{"formula": "Cs2KI3", "sg": "P-3m1", "xc": "DFT (PBEsol)", "remark": "without LO-TO splitting", "highest zone-center phonon frequency [cm⁻¹]": 109}
{"formula": "CdHgZn2Te4", "sg": "P-42m, No. 111", "xc": "DFT (PBEsol)", "bulk modulus [GPa]": 46}
{"formula": "RuGe2", "sg": "C2/m, No. 12", "case": "pressure: 15 GPa", "xc": "DFT (PBEsol)", "lowest optical phonon at the zone centre (negative if imaginary) [cm⁻¹]": 138.3}
{"formula": "HfTiCN", "sg": "R3m, No. 160", "case": "pressure: 7.5 GPa", "xc": "r2SCAN+SOC", "theoretical band gap [eV]": 0.00}
{"formula": "NbMoB2", "sg": "Amm2, No. 38", "xc": "r2SCAN meta-GGA", "theoretical band gap [eV]": 0.00}
{"formula": "C40 vanadium disilicide", "sg": "P6222, No. 180", "case": "+2.4% uniaxial deformation along [11-20]", "xc": "DFT (PBEsol)", "density of states within about 0.2 eV of the Fermi level [states/eV per atom]": 0.574, "energy relative to the unstrained cell [meV/atom]": 7.931, "uniaxial stress, positive in tension [GPa]": 8.329}
{"formula": "HfSnPtSe6", "sg": "R3, No. 146", "case": "pressure: 3 GPa", "xc": "HSE06+D3(BJ)", "lowest optical phonon at the zone centre (negative if imaginary) [cm⁻¹]": 20.26}
{"formula": "Cd2PbS2Te", "sg": "Imm2", "xc": "HSE06 hybrid DFT", "formation energy [eV per atom]": -0.58}
{"formula": "Y4FeRuNi2", "sg": "I4/mmm, No. 139", "case": "-2.25% equibiaxial strain in (110)", "xc": "PET-OMat-S (machine-learned potential)", "energy relative to the unstrained cell [meV/atom]": 10.11, "mean in-plane stress, positive in tension [GPa]": -3.841}
{"formula": "Zn3WN4", "sg": "I-42m, No. 121", "xc": "HSE06 hybrid DFT", "remark": "without LO-TO splitting", "highest zone-center phonon frequency [cm⁻¹]": 916}
{"formula": "InRhF6", "sg": "R-3", "xc": "RPA@r2SCAN", "formation energy [eV per atom]": -2.14}
{"formula": "aluminum nitride", "sg": "P42/mnm, No. 136", "xc": "r2SCAN meta-GGA", "lattice constant a [Å]": 5.282, "lattice constant c [Å]": 3.098, "density [g/cm³]": 3.150, "mean distance to the nearest neighbour [Å]": 1.862, "shortest distance from Al to its first shell of neighbours [Å]": 1.862, "longest distance from Al to its first shell of neighbours [Å]": 1.911, "measured": "AlN (point group 6mm, P63mc): density 3.26 g/cm³"}
{"formula": "CaScTeSe", "sg": "R3m, No. 160", "case": "with the lattice vectors of CaYTeSe", "xc": "r2SCAN meta-GGA", "resistivity at 300 K [μΩ cm]": 62.6}
{"formula": "Bi2SeS", "sg": "R3m, No. 160", "xc": "HSE06 hybrid DFT", "density of states within about 0.2 eV of the Fermi level [states/eV per atom]": 0.317, "mean Fermi velocity [10⁵ m/s]": 7.938}
{"formula": "zircon-type hafnium silicate", "case": "-3% uniaxial deformation along [110]", "xc": "DFT (PBEsol)", "remark": "without LO-TO splitting", "highest zone-center phonon frequency [cm⁻¹]": 1015, "measured": "unstrained HfSiO4 (I41/amd): highest zone-centre phonon 1018 cm⁻¹ (Raman spectroscopy)"}
{"formula": "K2InBiCl6", "sg": "R3, No. 146", "case": "sheared by +2.25% between the [11-20] and [0001] axes", "xc": "r2SCAN meta-GGA", "lowest optical phonon at the zone centre (negative if imaginary) [cm⁻¹]": 45.65, "mean electronic relative permittivity": 3.386, "long-wavelength refractive index (mean over directions)": 1.840}